We ran PBEsol on a neutral interstitial hydrogen atom (H<sub>i</sub>) in MoGeSi (Pnma) (24-atom cell) and found that its maximum atomic displacement in the host lattice is 0.191 Å.
When Mg<sub>2</sub>SO (P4/mmm) is calculated with SevenNet-l3i5 (machine-learned potential), the formation energy referenced to the Fm-3m phases of MgO and MgS is 337.8 meV per atom.
When a neutral aluminum vacancy (VAl) (site 2 of 3) in Al<sub>6</sub>WNb (Cmmm) (32-atom cell, from the pure elements) is calculated with PBEsol, the E<sub>f</sub> is 1.10 eV.
We ran MACE-MPA-0 (machine-learned potential) on MgGeSn<sub>2</sub>O<sub>6</sub> (R3) and found that its polycrystalline shear modulus in the Voigt-Reuss-Hill approximation is 41.81 GPa, its E<sub>VRH</sub> is 112.9 GPa, its elastic stiffness coefficient c<sub>11</sub> is 209.2 GPa, its elastic stiffness coefficient c<sub>12</sub> is 133.6 GPa, its elastic stiffness coefficient c<sub>13</sub> is 82.59 GPa and its elastic stiffness coefficient c<sub>33</sub> is 154.0 GPa.
We ran PBEsol on a neutral Al vacancy (site 2 of 3) in LuAl3O6 (R3) (40-atom cell, from the pure elements) and found that its E<sub>f</sub> is 11.36 eV.
We ran LDA on a neutral H interstitial in NaH6TeO6F (R3) (30-atom cell) (remark: doubtful) and found that its total spin moment m<sub>s</sub> of the cell is 0.001 μ_B and its maximum local spin moment is 0.000 μ_B.
When the (001) surface of PdNiGe (P4/nmm) (12.6 Å film) is calculated with PBE, the workfunction is 4.35 eV.
We ran PBEsol on a (11-20)-oriented surface of Mn<sub>2</sub>SrAs<sub>2</sub> (P-3m1) (4.0 Å film) (remark: not the ground state) and found that its workfunction is 3.48 eV.
When a (0 0 1)-oriented surface of cotunnite-type BaI<sub>2</sub> (21.1 Å film) is calculated with PBEsol, the surface energy is 0.18 J/m^2.
When a (10-10)-oriented surface of Ag<sub>2</sub>F (P-3m1) (7.5 Å film) is calculated with PBE, the density of states within about 0.2 eV of the Fermi energy is 0.149 states/eV per atom.
We ran PBEsol on SnCuAg<sub>2</sub> (P2<sub>1</sub>/m) and found that its density of states within about 0.2 eV of the Fermi energy is 0.247 states/eV per atom.
We ran r²SCAN on the neutral fluorine self-interstitial (F<sub>i</sub>) in AlKF<sub>4</sub> (P4/mbm) (24-atom cell) and found that its computed largest energy gap near the Fermi level is 5.918 eV and its computed E<sub>LUMO</sub> − E<sub>HOMO</sub> is 2.171 eV.
Experimentally, TiO2 (P42/mnm) has a volume of 10.41 Å³/atom (diffraction). When TiO<sub>2</sub> (Pnma) is calculated with PBE, the V/N is 17.0 Å3/atom.
When a (010) film of Ca2AgSi (about 8 Å thick (on the ordered crystal's own axes), with Au for the outermost Ag) is calculated with PBE+rVV10L, the density of states within about 0.2 eV of the Fermi energy is 0.508 states/eV per atom.
We ran HSEsol on a (11-20)-oriented surface of BiSb (R3m) (8.9 Å film) and found that its computed minimum direct band gap is 0.587 eV.
We ran r²SCAN on a (10-10)-oriented surface of 4H-Ge (13.9 Å film, hydrogen-capped) and found that its nucleus-to-nucleus film thickness excluding hydrogen atoms is 12.58 Å and its minimum pair distance r<sub>min</sub> (H atoms omitted) is 2.436 Å.